According to HSE06, a (110) slab of monoclinic YBiO₄ (space group C2/c) (top layer O, then Y, from the bulk band edges) has a conduction band minimum below the vacuum level of 4.33 eV. At the HSE06 level, a (0001) slab of rhombohedral TeSe₂ (space group R-3m) (top layer Se, then Te, from the bulk band edges) shows a conduction band minimum below the vacuum level of 5.28 eV. According to r2SCAN, the (0001) surface of IrF3 (space group R-3c) (ending in half a plane of Ir over 3 F, from the bulk band edges) has an E_vac − E_VBM of 7.23 eV. According to r2SCAN with HSE06 band edges, Ru_Y in Y₃Al₅O₁₂ garnet has a spectral width of the emission at T = 300 K (e⁻ capture, initial q = +1) of 0.72 eV. At the r2SCAN level, a (11-20) slab of LN-type ZnTiO₃ (top layer 2 O, then O) shows a change in distance of the outermost O atoms from the slab midplane on relaxation of -0.08 Å. Measurements on BaSi2 (Pnma) find an electron affinity of 3.2 eV (film). At the HSE06 level, a (100) slab of orthorhombic BaSi₂ (space group Pnma) (top layer Ba, then Si, Ba and 3 Si, from the bulk band edges) shows a conduction band minimum below the vacuum level of 2.30 eV. At the r2SCAN+rVV10 with HSE06 band edges level, W on Nb's site in Rb2AgNbS4 (space group Fddd) shows a PL band width W(300 K) for hole capture by the 0 state of 0.33 eV. According to r2SCAN+U, a randomly substituted solid solution of LuV₀.₇₅Mn₀.₂₅O₃ (space group Pnma) has a mean magnitude of ms(V) inside atomic spheres of 1.41 μ_B and a mean magnitude of ms(Mn) inside atomic spheres of 3.74 μ_B.